Computed values

zinc-blende ZnTe by LAK -> cell volume per atom 30 Å3/atom [experimental value: volume = 28.22 Å³/atom (diffraction)]
ordered Cd₀.₅Mg₀.₅S (space group R3m, rhombohedral) by PET-MAD-S 1.6 (machine-learned potential) -> cell volume per atom 24 Å3/atom
AlB2-type YB₂ by DFT (LDA) -> cell volume per atom 12 Å3/atom [experimental value: volume = 12.12 Å³/atom (diffraction)]
CrB-type NiB by DFT-r2SCAN -> cell volume per atom 8 Å3/atom [experimental value: volume = 8.02 Å³/atom (diffraction)]
diamond cubic Sn by GFN1-xTB (tight binding) -> cell volume per atom 34 Å3/atom [experimental value: volume = 34.19 Å³/atom (diffraction)]
intermetallic BaSn₅ (space group P6/mmm, hexagonal) by DFT-r2SCAN -> cell volume per atom 32 Å3/atom
LuAuGe (lutetium gold germanide) (space group P6₃mc, hexagonal), +1.5% biaxial strain in the (0001) plane by DFT-PBEsol -> cell volume per atom 20 Å3/atom [experimental value: unstrained LuAuGe (P63mc): volume = 19.68 Å³/atom (diffraction)]
InZnSb (indium zinc antimonide) (space group P4/nmm, tetragonal) by DFT-PBEsol -> cell volume per atom 24 Å3/atom
zinc-blende ZnSe (space group F4̄3m, cubic), at 1 GPa by DFT-PBEsol -> cell volume per atom 22 Å3/atom [experimental value: ZnSe (F-43m) at ambient pressure: volume = 22.76 Å³/atom (diffraction)]
GeSi3 (space group P-4m2) by MS2 -> cell volume per atom 21 Å3/atom
Ta (space group Im3̄m, cubic), at 4 GPa by PET-OMAD-S (machine-learned potential) -> cell volume per atom 17 Å3/atom [experimental value: Ta (Im-3m) at ambient pressure: volume = 18.06 Å³/atom (diffraction)]
rock-salt SrSe by DFT-PBEsol -> cell volume per atom 30 Å3/atom [experimental value: volume = 30.23 Å³/atom (diffraction)]